According to r2SCAN+D4, the (001) surface of Zr3Te2 in I4/mmm has a workfunction of 4.17 eV.

According to r2SCAN, from the Fermi surface, Pd4Al3Ge in R3 has a directionally averaged Drude plasma energy of 4.55 eV.

According to r²SCAN, perovskite IrSrO3 in Pnma has a ρ of 8.85 g/cm3, an energy relative to the most stable decomposition products of 51 meV per atom, a cohesive energy per atom of 5.28 eV atom⁻¹ and a DOS at EF of 0.40 per eV per atom.

According to r2SCAN+rVV10, the (112) surface plane of Pt5Pd2Mg in I4/mmm has a surface formation energy of 2.19 J m-2.

At the r²SCAN level, Cu4Ni3 in I4/mmm (remark: the magnetic order is undecided) shows a maximum magnetic moment on an individual atom of 0.70 μ_B, a μ0M of 0.20 T, a spin polarization ratio at the Fermi energy (absolute value) of 35 % and an energy of the lowest non-ferromagnetic order relative to the ferromagnetic state of 2 meV per magnetic atom.

At the r2SCAN+rVV10 level, scheelite-type MoSrO4 in I41/a shows a V/N of 14.4 Å³/atom. Experiment gives MoSrO4 (I41/a) a volume of 14.64 Å³/atom (298 K, diffraction).

According to r²SCAN, Pd6Ag3Te in P2/m has a ρ of 11.11 g/cm3, an energy relative to the most stable decomposition products of 40 meV per atom, a cohesive energy per atom of 3.67 eV atom⁻¹ and a DOS at EF of 0.41 per eV per atom.

According to r2SCAN, with a core hole, Al6Ir5Fe in Cmmm (element: Ir) has an average Ir 4f7/2 core-electron binding energy (CEBE) in the core-hole approach of 60.69 eV and a maximum Ir 4f7/2 BE difference between sites of 0.06 eV.

According to r2SCAN+U, CaCuF4 in I4/mcm has a maximum magnetic moment on an individual atom of 0.79 μ_B, a μ0M of 0.00 T and an energy of the lowest non-ferromagnetic order relative to the ferromagnetic state of -1 meV per magnetic atom.

According to r²SCAN, B1 CaO has a V/N of 13.8 Å³/atom. When it is measured, the volume is 13.91 Å³/atom (diffraction).

According to r²SCAN, PbPd3 in Pm-3m has a bulk elastic modulus of 146 GPa.

At the HSE06 level, InGeTe in R-3m shows a V/N of 33.0 Å³/atom.